HSE06 predicts that Mn2Ga2S5 (P-3m1, no. 164) has a calculated E_g of 1.53 eV. In the lab, it shows a band gap of 1.58 eV (powder, diffuse reflectance).

PBEsol+U+V (U and V by linear response) gives CaMnSi2O6 (C2, no. 5) (element: Mn) a largest atomic magnetic moment from PBEsol+U+V of 4.23 μB.